[r2SCAN] antiperovskite Ni₃InN: formation energy per atom = -0.14 eV/atom
[r2SCAN] monoclinic Zn₄BeO₅ (P2₁, monoclinic): formation energy per atom = -1.89 eV/atom
[r2SCAN+rVV10] Pd5Te3 (C2): formation energy per atom = -0.36 eV/atom
[HSE06] α-tungstia (P4/nmm, tetragonal): formation energy per atom = -2.12 eV/atom [expt.: WO3 (P21/c): formation enthalpy = -842.9 kJ/mol]
[r2SCAN] orthorhombic CrAgGe₂ (Amm2, orthorhombic): formation energy per atom = 0.11 eV/atom
[HSE06] triclinic MgBe₃O₄ (P1, triclinic): formation energy per atom = -2.79 eV/atom
[r2SCANh] FeO (P42/mmc): formation energy per atom = -1.45 eV/atom [expt.: FeO (wüstite, Fm-3m): formation enthalpy = -272 kJ/mol, or -1.41 eV/atom (298.15 K, actual composition about Fe0.95O)]
[r2SCAN] Sc2Fe3Si3 (Im-3m): formation energy per atom = -0.37 eV/atom
[HSE06] tetragonal PtZr₂O₆ (P4₂/mnm, tetragonal): formation energy per atom = -2.48 eV/atom
[r2SCAN] tetragonal Be₅NiO₄ (P-4m2, tetragonal): formation energy per atom = -2.23 eV/atom
[r2SCAN+rVV10] orthorhombic TbTiTaN₄ (Pnma, orthorhombic): formation energy per atom = -1.73 eV/atom
[r2SCAN+U] orthorhombic MgTi₃O₄ (Pnma, orthorhombic): formation energy per atom = -2.68 eV/atom
[r2SCAN+U+rVV10] Ni2SnRuO6 (P21/m): formation energy per atom = -1.41 eV/atom
[r2SCAN] Bi2O3 (R3): formation energy per atom = -1.21 eV/atom [expt.: Bi2O3 (P21/c): formation enthalpy = -138 kcal/mol (298 K)]
[r2SCAN+rVV10] tetragonal Y₃BiO₆ (I4₁/acd, tetragonal): formation energy per atom = -3.27 eV/atom
[r2SCAN] orthorhombic V₂FeIr (Immm, orthorhombic): formation energy per atom = -0.27 eV/atom
[r2SCAN] triclinic Na₄WSe₄S (P-1, triclinic): formation energy per atom = -0.97 eV/atom
[r2SCAN] Cu2SiO5 (P21): formation energy per atom = -1.37 eV/atom
[r2SCAN+rVV10] tetragonal Gd₂IrO₅ (P4/ncc, tetragonal): formation energy per atom = -2.72 eV/atom
[r2SCAN+rVV10] Bi2MnSnS6 (P-1): formation energy per atom = -0.57 eV/atom
[r2SCAN] PrZn3WN5 (P21/c): formation energy per atom = -0.59 eV/atom
[r2SCAN] tetragonal Sr₄O₃ (P4/nmm, tetragonal): formation energy per atom = -2.51 eV/atom
[r2SCAN+rVV10] trigonal RhOSe (P-3, trigonal): formation energy per atom = -0.58 eV/atom
[r2SCAN+rVV10] trigonal Cu₄CrSe₅ (P3m1, trigonal): formation energy per atom = -0.32 eV/atom
[r2SCAN] tetragonal Pd₃Si (I-4, tetragonal): formation energy per atom = -0.58 eV/atom [expt.: Pd3Si (Pnma): formation enthalpy = -252.3 kJ/mol]
[r2SCAN] tetragonal Sr₄HfTiO₈ (P4/mbm, tetragonal): formation energy per atom = -3.39 eV/atom
[r2SCAN] monoclinic BePN₂ (C2/m, monoclinic): formation energy per atom = -0.90 eV/atom
[r2SCAN+rVV10] Nb2MoTe4 (P4/m): formation energy per atom = -0.34 eV/atom
[r2SCAN] orthorhombic Ru₃O₄ (Pmn2₁, orthorhombic): formation energy per atom = -0.93 eV/atom
[r2SCAN+U] monoclinic NaCoTaO₄ (Pc, monoclinic): formation energy per atom = -2.45 eV/atom
[r2SCAN+U] monoclinic La₄W₃MoO₁₄ (C2/m, monoclinic): formation energy per atom = -2.93 eV/atom
[r2SCAN] trigonal FeZnGa (P-3m1, trigonal): formation energy per atom = 0.06 eV/atom